With PBEsol, we obtain for Pb4SSe3 in Pmm2 a volume of 27.7 Å³ per atom.

With PBE, we obtain for WMoO6 in Amm2 (under biaxial strain of -1% in the (001) plane) an E(ε) − E(0) of 2.382 meV/atom and an average of the two in-plane principal stresses (tension taken as positive) of -2.635 GPa.

Calculations on H4CoO2BrCl in Cm (opposite spins on successive (001) layers) with HSE06 yield a computed band gap of 4.37 eV.

Calculations on In3I2Br in P-6m2 with PBE yield a second-order elastic constant C13 of 13.25 GPa, a second-order elastic constant C33 of 24.33 GPa and a second-order elastic constant C44 of 8.04 GPa.

Calculations on Ge2In2O5 in P-3m1 (at the lattice parameters of Ge2Ga2O5) with LDA yield a CBM effective mass of 0.19 m_e.

With PBEsol, we obtain for Ta2NbN3 in P-62m a N(E) within ~0.2 eV of E_F of 0.126 states/eV per atom.

With SevenNet-0 (machine-learned potential), we obtain for SrCaPd4As4 in C2/m (remark: without LO-TO splitting) an ω_max(Γ) of 185 cm-1.

Calculations on Ho2YCo2Si3 in Cmcm with PBE yield an a of 4.079 Å, a lattice parameter b of 10.40 Å and a unit cell dimension c of 13.56 Å.

With PBEsol, we obtain for ScCd4 in I4/m a density of states at the Fermi level of 0.522 states/eV per atom.

With r²SCAN, we obtain for ZrGa3 in Pm-3m a theoretical density of 7.281 g/cc, a mean nearest-neighbour distance of 2.893 Å, an a of 4.092 Å and an average of the 12 shortest interatomic distances from the Zr site of 2.893 Å.

When MgO (Fm-3m) at ambient pressure is measured, the band gap is 7.8 eV (direct). Calculations on MgO (magnesia) in Fm-3m (3 GPa) with PBE0@PBE yield a computed smallest direct gap of 7.503 eV.

As measured, ZnS (P63mc) has a bulk modulus of 76.4 GPa (single crystal). Calculations on 2H-zinc sulphide (starting from the wurtzite structure) with MACE-MPA-0 (machine-learned potential) yield a bulk modulus of 68 GPa.

Calculations on HgCd3S3Se in P3m1 with Stillinger-Weber (force field) yield a volume of 25.6 Å³ per atom.

Measurements on unstrained SrTiO3 (Pm-3m) find a volume of 11.91 Å³/atom (diffraction). With RPBE, we obtain for cubic perovskite STO (under biaxial strain of +1% in the (111) plane) a volume of 12.7 Å³ per atom.

With PET-OMat-S (machine-learned potential), we obtain for Co2NiSi6 in P-3m1 a volume of 12.9 Å³ per atom.

When SnO2 (P42/mnm) is measured, the band gap is 3.6 eV (n-type). Calculations on SnO2 in P3121 with LDA yield a computed smallest direct gap of 1.623 eV.

In experiments on RbCl (Fm-3m), the highest zone-centre phonon is 118 cm⁻¹ (film, far-infrared transmission). With PBE, we obtain for rock-salt RbCl in Fm-3m (remark: without LO-TO splitting) an ω_max(Γ) of 104 cm-1.

Calculations on Y2FeAl3 in R-3m with optB88-vdW yield a N(E) within ~0.2 eV of E_F of 0.864 states/eV per atom, a spin polarization near E_F of -25.92 % and a largest on-site spin moment of 2.219 μB.

Calculations on ZrTi6PtSi8 in Pm (5 GPa) with PBEsol yield a volume of 14.4 Å³ per atom.

Experimentally, C (P63/mmc) has a volume of 5.66 Å³/atom (diffraction). Calculations on hexagonal diamond (carbon) with PBE yield a volume of 5.7 Å³ per atom.

Calculations on Ta2NbCN2 in Pm with optB88-vdW yield a N(E) within ~0.4 eV of E_F of 0.243 states/eV per atom.

Calculations on Mn3Cu2O5 in R-3m with PBE yield a volume of 10.4 Å³ per atom.

Calculations on Li3Bi2PS6 in P-3m1 with rev-vdW-DF2 yield a CBM effective mass of 0.25 m_e.

With PBEsol, we obtain for MnFeP2 in Pmn21 (+2.25% shear, axes [001] and [100]) a mean nearest-neighbour distance of 2.222 Å, a minimum distance from Mn to its nearest neighbors of 2.221 Å and a distance from Mn to its farthest first-shell neighbor of 2.317 Å.